DFT results

RbCr₅S₈ (C2/m), (001) plane strained biaxially by +1.5%
functional: DFT-r2SCAN
lattice parameter a: 18.28 Å
unit-cell edge length b: 3.551 Å
c: 8.699 Å
calculated density: 3.675 g/cm³
mean nearest-neighbor separation: 2.454 Å
minimum first-shell coordination distance d_min of S: 2.362 Å
lab value: RbCr5S8 (C2/m): a = 17.835, b = 3.452, c = 8.654 Å (diffraction, on the paper's own axes)